crystal & symmetry & case & theory & remark & result & experimental value \\
\hline
Nb₆ZnSn & #200 & - & revPBE & - & calculated band gap 0.00 eV & - \\
TiTaWSi₆ & #3 & uniaxial [001] strain of -1.5% & DFT-r2SCAN & - & d_max from W to its first coordination shell 2.727 angstrom; average transverse strain 0.222 % & - \\
ordered In₀.₅Ga₁.₅O₃ & #8 & - & DFT-PBE & - & mean atomic volume 11.8 Å3/atom & - \\
zinc chromite & #141 & - & DFT-r2SCAN & - & maximum atom-resolved spin moment 2.818 μ_B & - \\
ordered Sc₀.₅In₀.₅N & #166 & uniaxial [0001] strain of -0.75% & DFT-PBEsol & - & ⟨ε∞⟩ 9.321 & - \\
ordered ZnS₀.₆₂₅Se₀.₃₇₅ & #156 & (0001) plane strained biaxially by +3% & PBE+D3(BJ) & - & calculated band gap 1.34 eV & - \\
ordered Zr₀.₅Hf₀.₅O₂ & #166 & at the lattice parameters of ZrTiO₄ & MACE-MPA-0 (machine-learned potential) & - & bulk modulus 326 GPa & - \\
L12 TiPt₃ & #221 & - & DFT-PBEsol & - & mass per unit volume 17.79 g cm⁻³; mean nearest-neighbour distance 2.754 angstrom; lattice constant a 3.895 angstrom; ⟨dNN⟩ (Pt site, 12-fold coordination) 2.754 angstrom & a = 3.916 Å (L1_2) \\
ZrTa2C3 & Immm & - & vdW-DF-cx & - & mean atomic volume 11.6 Å3/atom & - \\
W4Ti & R-3m & - & DFT-PBE & - & DOS near EF (about ±0.2 eV) 0.449 states/eV per atom & - \\
vanadium monocarbide & #187 & - & DFT-PBEsol & - & DOS near EF (about ±0.2 eV) 0.848 states/eV per atom; Fermi velocity averaged over the Fermi surface 2.584 10⁵ m/s; spin polarization near EF -11.21 %; maximum atom-resolved spin moment 0.480 μ_B & - \\
Ag2AlGaSe4 & I-4 & - & PET-MAD-S 1.6 (machine-learned potential) & - & C44 23.22 GPa; Poisson's ratio (Voigt–Reuss–Hill average) 0.350; aggregate compressional wave velocity VP 3.835 km s⁻¹; vt (polycrystal) 1.840 km s⁻¹; elastic Debye temperature θD 211.4 K & - \\
Nowotny–Juza lithium zinc phosphide & - & uniaxial [001] strain of +0.5% & DFT-PBEsol & without LO-TO splitting & maximum zone-center phonon frequency (no LO-TO splitting) 379 cm⁻¹ & unstrained LiZnP (F-43m): highest zone-centre phonon = 363 cm⁻¹ (Raman scattering) \\
rock-salt boron nitride & - & - & DFT (LDA) & - & mean atomic volume 5.2 Å3/atom & BN (F-43m): volume = 5.91 Å³/atom (diffraction) \\
MgPb & Pmma & +3% biaxial strain in the (001) plane, other dimensions held & EAM (force field) & doubtful: it relaxed to a cell whose proportions differ from the given one's by over 8% & frequency of the lowest Γ-point optical mode (negative values denote imaginary frequencies) 36.43 cm⁻¹ & - \\
ScTiSO₆ & #149 & - & MACE-MPA-0 (machine-learned potential) & - & bulk modulus 164 GPa & - \\
In4P2AsSb & P-4m2 & -1.5% biaxial strain in the (001) plane & PBE+D3(BJ) & - & mean atomic volume 28.4 Å3/atom & - \\
Ga₆P₅As & #156 & [0001], [1-100] shear strain component = +6.75% & PBE0@PBE & - & calculated direct band gap 2.413 eV & - \\
MnRu₂Si & #225 & at the lattice parameters of MnCo₂Si & SevenNet-l3i5 (machine-learned potential) & without LO-TO splitting & maximum zone-center phonon frequency (no LO-TO splitting) 312 cm⁻¹ & - \\
Ga₂Al₂GeO₈ & #12 & at the lattice parameters of Ga₂Al₂SiO₈ & DFT-PBEsol & without LO-TO splitting & maximum zone-center phonon frequency (no LO-TO splitting) 902 cm⁻¹ & - \\
FePd & R-3m & -3% biaxial strain in the (10-10) plane & PET-OMat-S (machine-learned potential) & - & strain energy 22.01 meV per atom; mean in-plane stress σ∥ (positive = tensile) -8.867 GPa & - \\
magnesium orthostannate & #55 & - & RPBE & - & calculated direct band gap 2.373 eV & - \\
AgCuSn & #107 & at 16 GPa & DFT-r2SCAN & - & mean atomic volume 15.6 Å3/atom & - \\
Ta₃VTe₈ & #156 & - & PBE+D3(BJ) & - & mass per unit volume 8.954 g cm⁻³; mean nearest-neighbour distance 2.760 angstrom; lattice constant a 3.627 angstrom; c-axis lattice parameter 26.29 angstrom; ⟨dNN⟩ (Te site, 3-fold coordination) 2.761 angstrom & - \\
VOF3 & Pnc2 & - & PBE+D3(BJ) & doubtful & CBM effective mass 5.26 m_e & - \\
Re₂FeCu & #25 & uniaxial [001] strain of -3.6% & DFT-PBE & - & DOS near EF (about ±0.2 eV) 0.804 states/eV per atom; Fermi velocity averaged over the Fermi surface 3.564 10⁵ m/s; spin polarization near EF -4.57 %; maximum atom-resolved spin moment 1.564 μ_B; strain energy 16.89 meV per atom; tension-positive uniaxial stress -10.26 GPa & - \\
ScZrTaV & Pmm2 & - & DFT-PBEsol & - & vt (polycrystal) 2.181 km s⁻¹; elastic Debye temperature θD 276.1 K & - \\
MgSnZn2O4 & P-42m & - & DFT-PBE & doubtful & mh* (harmonic average over directions) 1.636 m_e & - \\
Mg₆As₂BiSb & #40 & - & DFT-PBEsol & doubtful: it includes the strain energy of another functional's geometry & total energy with respect to the Fmm2-ordered phase 5.049 meV per atom & - \\
Fe₂SbO₅ & #141 & - & CHGNet 0.3.0 (machine-learned potential) & - & frequency of the lowest Γ-point optical mode (negative values denote imaginary frequencies) -410.0 cm⁻¹ & - \\
BiAl₃O₆ & #6 & - & MACE-MPA-0 (machine-learned potential) & - & mean atomic volume 12.3 Å3/atom & - \\
CdMn3S4 & P-3m1 & at 1.5 GPa & DFT-PBE & - & maximum atom-resolved spin moment 4.131 μ_B; DOS near EF (about ±0.2 eV) 0.050 states/eV per atom; spin polarization near EF 1.97 % & - \\